{"formula": "AgAuBeGeS₄", "sg": "I4̄, No. 82", "xc": "GW (G0W0@r²SCAN)", "calculated energy band gap [eV]": 1.5}
{"formula": "B2 CoHf", "sg": "Pm-3m", "case": "on the lattice of CoIn", "xc": "HISS", "density of states within about 0.2 eV of the Fermi energy [states/eV per atom]": 0.231, "DOS spin polarization near EF [%]": 86.56, "largest atomic spin magnetic moment [Bohr magnetons]": 1.796}
{"formula": "α-cristobalite O₂Si", "sg": "P4₁2₁2, No. 92", "xc": "GGA-PBEsol", "remark": "without LO-TO splitting", "highest-frequency Γ mode without LO–TO splitting [cm^-1]": 1177, "experimental value": "highest zone-centre phonon = 1196 cm⁻¹ (powder, infrared spectroscopy)"}
{"formula": "F₆TlZn", "sg": "P1̄, No. 2", "xc": "rVV10", "remark": "doubtful: it relaxed to a cell whose proportions differ from the given one's by over 8%; without LO-TO splitting", "highest-frequency Γ mode without LO–TO splitting [cm^-1]": 452}
{"formula": "GaAsO4", "sg": "I-4", "xc": "GGA-PBEsol", "average volume per atom [A^3/atom]": 16, "experimental value": "GaAsO4 (P3121): volume = 13.63 Å³/atom (293 K, diffraction)"}
{"formula": "Al₄CoRu₂", "sg": "R3̄m, No. 166", "case": "+2% [112̄0] uniaxial strain", "xc": "DFT-LDA", "density of states within about 0.2 eV of the Fermi energy [states/eV per atom]": 0.504}
{"formula": "LiO", "sg": "C2/m", "case": "-1.2% uniaxial strain along [010]", "xc": "r²SCAN", "calculated direct band gap [eV]": 3.421, "experimental value": "unstrained LiO (P63/mmc): optical gap = 3.0 eV (powder, 295 K, UV/Vis diffuse reflectance)"}
{"formula": "GaSe", "sg": "Pnnm, No. 58", "xc": "HSE", "remark": "doubtful: it includes the strain energy of another functional's geometry", "E_form [eV/atom]": -0.6, "experimental value": "GaSe (phase not stated): formation enthalpy = -38.5 kcal/mol (298 K)"}
{"formula": "27R-CSi", "sg": "R3m, No. 160", "case": "under uniaxial strain of +3% in the [11̄00] direction, other dimensions fixed", "xc": "MACE-MPA-0 (machine-learned potential)", "lowest zone-center optical phonon frequency (negative if imaginary) [cm^-1]": 92.74}
{"formula": "ScPt2Zn3", "sg": "P6/mmm", "xc": "GGA-PBEsol", "density of states within about 0.2 eV of the Fermi energy [states/eV per atom]": 0.548, "G_VRH [GPa]": 53.89, "modulus of elasticity (Hill average) [GPa]": 144.2, "elastic stiffness c11 [GPa]": 207.4, "elastic stiffness c12 [GPa]": 113.3, "elastic stiffness c13 [GPa]": 104.4}
{"formula": "ordered Mg₀.₇₅Hg₀.₂₅S", "sg": "P4̄3m, No. 215", "case": "under uniaxial strain of -2.25% in the [001] direction, other dimensions fixed", "xc": "DFT-LDA", "E_strained − E_unstrained [meV per atom]": 3.072, "axial stress under uniaxial loading (tensile positive) [GPa]": -1.720}
{"formula": "AuGaZr", "sg": "F4̄3m, No. 216", "xc": "rMGGAC", "hole effective mass (harmonic mean over directions) [m0]": 0.593}
{"formula": "AuLa₂LiO₂Te₂", "sg": "P4̄m2, No. 115", "case": "same cell size and shape as LiLa₂AuO₂Se₂", "xc": "HSE", "calculated direct band gap [eV]": 2.224}
{"formula": "AlTa₄W₅", "sg": "P4/mmm, No. 123", "case": "(001)-plane biaxial strain: -0.5%", "xc": "GGA-PBEsol", "density of states within about 0.2 eV of the Fermi energy [states/eV per atom]": 0.728, "E_strained − E_unstrained [meV per atom]": 1.076, "mean biaxial stress (tension positive) [GPa]": -1.876}
{"formula": "Cu₂LaPt", "sg": "R3m, No. 160", "xc": "BLYP", "E_form [eV/atom]": -0.6}
{"formula": "hexagonal La₂O₃", "sg": "P3̄m1, No. 164", "case": "+2.4% equibiaxial strain in (101̄0), other strain components zero", "xc": "GGA-PBEsol", "calculated direct band gap [eV]": 3.875, "experimental value": "La2O3 (C-form, Ia-3): optical gap = 5.6 eV (film, onset of strong absorption, UV absorption edge)"}